First-principles data

MACE-MPA-0+D3(BJ) (machine-learned potential) gives Mg2SnSiO6 (space group R3) (remark: without LO-TO splitting) a highest zone-center phonon frequency of 695 cm-1.

SevenNet-l3i5 (machine-learned potential) predicts that Zr$_3$Fe$_6$Sn$_2$C (space group P$\bar{3}$m1, No. 164) (remark: without LO-TO splitting) has a highest zone-center phonon frequency of 815 cm-1.

PET-OMAD-S (machine-learned potential) gives PtAu (space group P4/mmm) (+1% biaxial strain in the (110) plane, other dimensions held) (remark: without LO-TO splitting) a highest zone-center phonon frequency of 166 cm-1.

PET-OMat-S (machine-learned potential) predicts that InAlPSb (space group Pmm2, No. 25) (remark: without LO-TO splitting) has a highest zone-center phonon frequency of 352 cm-1.

MACE-MPA-0 (machine-learned potential) gives Al2NP (space group P-4m2) (on the lattice of Ga2NP) (remark: without LO-TO splitting) a highest zone-center phonon frequency of 454 cm-1.

SevenNet-0 (machine-learned potential) predicts that TaVN$_2$ (space group P$\bar{6}$, No. 174) (remark: without LO-TO splitting) has a highest zone-center phonon frequency of 582 cm-1.

PBEsol gives MgZnO$_2$ (space group R$\bar{3}$m, No. 166) (remark: without LO-TO splitting) a highest zone-center phonon frequency of 535 cm-1.

PBEsol predicts that B$_3$P$_2$As (space group Cmc2$_1$, No. 36) (remark: without LO-TO splitting) has a highest zone-center phonon frequency of 784 cm-1.

PET-OMAD-S+D3(BJ) (machine-learned potential) predicts that Y2Sc4GaN7 (space group I4mm) (remark: without LO-TO splitting) has a highest zone-center phonon frequency of 690 cm-1.

PBEsol predicts that PbSnSe$_2$ (space group R$\bar{3}$m, No. 166) (remark: without LO-TO splitting) has a highest zone-center phonon frequency of 142 cm-1.

PET-MAD-S 1.6 (machine-learned potential) gives VWC2 (space group P-6m2) (remark: without LO-TO splitting) a highest zone-center phonon frequency of 723 cm-1.

CHGNet 0.3.0 (machine-learned potential) predicts that Ge2STe (space group Pm) (+1.5% shear strain between [001] and [010]) (remark: without LO-TO splitting) has a highest zone-center phonon frequency of 209 cm-1.

PBEsol predicts that La2PbSnO6 (space group R-3) (on the lattice of La2PbTiO6) (remark: without LO-TO splitting) has a highest zone-center phonon frequency of 639 cm-1.

Measurements on SiC (3-layer polytype, F-43m) find a highest zone-centre phonon of 795 cm⁻¹ (Raman). PBEsol predicts that 2H-SiC (space group P63mc) (remark: without LO-TO splitting) has a highest zone-center phonon frequency of 826 cm-1.

PBE predicts that IrOTe (space group P3m1, No. 156) (remark: without LO-TO splitting) has a highest zone-center phonon frequency of 327 cm-1.

MEAM (force field) gives MnFe3 (space group P2/m) (remark: without LO-TO splitting) a highest zone-center phonon frequency of 272 cm-1.

vdW-DF-C09 gives cubic RbCdCl3 (space group Pm-3m) (remark: without LO-TO splitting) a highest zone-center phonon frequency of 260 cm-1.

PET-OMAD-S+D3(BJ) (machine-learned potential) gives HfSi$_7$C$_8$ (space group Pm, No. 6) (remark: without LO-TO splitting) a highest zone-center phonon frequency of 900 cm-1.

WC predicts that CaCd$_2$As$_2$ (space group P$\bar{3}$m1, No. 164) (-1.5% (0001) biaxial strain) (remark: without LO-TO splitting) has a highest zone-center phonon frequency of 195 cm-1.

PET-MAD-S 1.6 (machine-learned potential) gives MgAgZn$_2$ (space group Fm$\bar{3}$m, No. 225) (remark: without LO-TO splitting) a highest zone-center phonon frequency of 250 cm-1.

PBE gives K2CdSe2O6 (space group R-3m) (+1% biaxial strain in the (0001) plane) (remark: without LO-TO splitting) a highest zone-center phonon frequency of 768 cm-1.

When PbSe (Fm-3m) is measured, the zone-centre TO phonon is 44 cm⁻¹ (NaCl type, 77 K). LDA predicts that rock-salt PbSe (space group Fm-3m) (remark: without LO-TO splitting) has a highest zone-center phonon frequency of 41 cm-1.

LDA gives NbNiSi (space group F$\bar{4}$3m, No. 216) (at p = 6 GPa) (remark: without LO-TO splitting) a highest zone-center phonon frequency of 331 cm-1.

PBE+D3 predicts that In$_3$AlSbAs$_3$ (space group P3m1, No. 156) (remark: without LO-TO splitting) has a highest zone-center phonon frequency of 298 cm-1.

As measured, unstrained ZnS (F-43m) has a highest zone-centre phonon of 278 cm⁻¹ (at 16 K, by Raman scattering). PBEsol predicts that zinc-blende ZnS (space group F$\bar{4}$3m, No. 216) (under biaxial strain of +1.5% in the (110) plane, other dimensions fixed) (remark: without LO-TO splitting) has a highest zone-center phonon frequency of 268 cm-1.

MACE-MPA-0 (machine-learned potential) gives CaSrNb2O6 (space group P4/mmm) (remark: without LO-TO splitting) a highest zone-center phonon frequency of 619 cm-1.

PBE gives hcp Cu (space group P6$_3$/mmc, No. 194) (+2% (0001) biaxial strain) (remark: without LO-TO splitting) a highest zone-center phonon frequency of 252 cm-1.

PET-OMat-S (machine-learned potential) gives In2Ga2P3Bi (space group Cm) (remark: without LO-TO splitting) a highest zone-center phonon frequency of 327 cm-1.

PBE gives LuBiAl$_2$O$_6$ (space group P4/mmm, No. 123) (at p = 2.5 GPa) (remark: without LO-TO splitting) a highest zone-center phonon frequency of 791 cm-1.

PBEsol predicts that InGa (space group Pm$\bar{3}$m, No. 221) (remark: without LO-TO splitting) has a highest zone-center phonon frequency of 106 cm-1.

PBE gives CdZn$_4$S$_5$ (space group I$\bar{4}$m2, No. 119) (remark: without LO-TO splitting) a highest zone-center phonon frequency of 334 cm-1.

PBE+D3 predicts that Si$_3$C$_5$ (space group P$\bar{4}$3m, No. 215) (-0.75% (001) biaxial strain) (remark: without LO-TO splitting) has a highest zone-center phonon frequency of 910 cm-1.